DFT-r2SCAN predicts that KNaSnPbBr6 in R3, no. 146 has a calculated density of 4.028 g/cc, an average nearest-neighbor distance ⟨d_NN⟩ of 2.974 Å, a cell length a of 7.821 Å, a c lattice constant of 20.25 Å, an average distance from Pb to its 6 nearest neighbors of 3.037 Å and an average distance from Sn to its 6 nearest neighbors of 2.998 Å.
OFR2 gives Hf2Ga in I4/mcm, no. 140 a V/N of 19.1 Å³/atom. Experimentally, it has a volume of 19.74 Å³/atom (diffraction).
DFT (LDA) gives LiCa2AgBr6 in R3, no. 146 a computed minimum direct band gap of 2.966 eV.
DFT-r2SCAN gives Cs2CaCd2S4 in C2/m, no. 12 (-2.4% uniaxial strain along [100]) a static dielectric constant of 10.1.
DFT-r2SCAN predicts that TaMoRhPt in Pmmm, no. 47 has a V/N of 15.3 Å³/atom.
r2SCAN-L predicts that Lu2SiSe in R-3m, no. 166 has a V/N of 23.1 Å³/atom.
PET-OMat-S (machine-learned potential) gives BaMnGe in P4/nmm, no. 129 a V/N of 29.9 Å³/atom. In the lab, it shows a volume of 26.93 Å³/atom (diffraction).
MACE-MPA-0 (machine-learned potential) predicts that Ti4V4C3N in I4mm, no. 107 has a V/N of 11.4 Å³/atom.
LAK predicts that GaAlB2N4 in Cm, no. 8 (-2.4% biaxial strain in the (100) plane) has a computed minimum direct band gap of 4.939 eV.
r2SCAN+rVV10 gives CdSn2I6 in C2/m (+0.5% uniaxial strain along [100]) (remark: without LO-TO splitting) an ω_max(Γ) of 140 cm⁻¹.
PET-OMat-S (machine-learned potential) gives TiTa3Nb4 in P4/mmm an elastic constant C44 of 10.18 GPa, a Hill-averaged Poisson ratio of 0.451, a polycrystalline longitudinal sound velocity of 4.106 km s⁻¹, a transverse wave speed c_T in a polycrystalline solid of 1.225 km s⁻¹ and an elastic-constant Debye temperature T_D of 158.2 K.
PET-OMat-S (machine-learned potential) predicts that NaLuTe2 in R-3m, no. 166 has a ΔE_f of -1.28 eV per atom.
DFT (LDA) predicts that Cu2GeS2Se in Imm2, no. 44 (+1% biaxial strain in the (001) plane, other dimensions held) has an average DOS within approximately ±0.2 eV of the Fermi level of 0.060 states/eV per atom, a strain-induced change in total energy of 2.142 meV/atom and an average of the two in-plane principal stresses (tension taken as positive) of 1.753 GPa.
DFT-HSE06 predicts that tetragonal VIr (-0.5% biaxial strain in the (100) plane) has a lowest optical phonon frequency at Γ (imaginary shown as negative) of 178.5 cm⁻¹.
DFT-r2SCAN gives Ga2SbB2P5 in Cm (on the lattice of Ga2AlB2P5) an average DOS within approximately ±0.2 eV of the Fermi level of 0.231 states/eV per atom.
HISS predicts that La2InCd in P4/mmm has a V/N of 31.1 Å³/atom.
DFT-HSE06 gives Ba2Sc2P2O in I4/mmm, no. 139 (remark: doubtful: it includes the strain energy of another functional's geometry) a ΔE_f of -1.83 eV per atom.
DFT-HSE06 gives Nb4Mo3Pt in Pmmm, no. 47 (+3% biaxial strain in the (001) plane) a V/N of 17.0 Å³/atom.
vdW-DF2 gives La3AuCu2 in P4/mmm (on the lattice of La3AuZn2) a computed energy band gap of 0.00 eV.
DFT-r2SCAN predicts that Ti2MoGe2 in C2/m, no. 12 has a calculated density of 6.885 g/cc, an average nearest-neighbor distance ⟨d_NN⟩ of 2.573 Å, a cell length a of 12.62 Å, a b lattice parameter of 4.376 Å, a c lattice constant of 2.958 Å and an angle β between the conventional lattice vectors a and c of 95.87 degrees.
DFT-r2SCAN predicts that TiNb5 in Cmmm (remark: without LO-TO splitting) has an ω_max(Γ) of 220 cm⁻¹.
DFT-PBEsol gives Fr2Mn2BrCl5 in Amm2 (remark: not the ground state) a magnetic moment per atom of 1.00 Bohr magnetons per atom.
DFT (LDA) predicts that CaMg5As4 in P-3m1 (-4.5% biaxial strain in the (10-10) plane, other dimensions held) has a computed energy band gap of 0.61 eV.
PET-OMAD-S (machine-learned potential) predicts that VRhSn in F-43m, no. 216 has a polycrystalline longitudinal sound velocity of 5.082 km s⁻¹, a transverse wave speed c_T in a polycrystalline solid of 2.376 km s⁻¹ and an elastic-constant Debye temperature T_D of 304.8 K.